Computed values

Rb2SBr4 in I4/mmm, [100], [001] shear strain component = +3% | PBEsol (remark: doubtful) | conduction-band effective mass 0.64 m0
hexagonal WC in P-6m2 | PET-MAD-S 1.6 (machine-learned potential) | cell volume per atom 10.5 Å^3/atom; vs observed: volume 10.38 Å³/atom (diffraction)
SrPtPb in P-6m2 | WC | density of states within about 0.2 eV of the Fermi energy 0.542 states/eV per atom | average vF 6.239 10⁵ m/s
K2TeAt6 in I4/m | PBEsol | cell volume per atom 43.1 Å^3/atom
MgMoIr2 in P4/mmm | PBEsol | elastic Debye temperature θD 394.1 K
MnFeB8 in P2/m | LDA (remark: doubtful: it includes the strain energy of another functional's geometry) | formation energy -0.29 eV/atom
ScFe2Ga4 in I4/mmm, at 2 GPa | PBEsol | net spin moment 0.48 Bohr magnetons per atom
CdB2O4 in I4/m, uniaxial [001] strain of -1.2% | evGW@r2SCAN | calculated electronic band gap 5.65 eV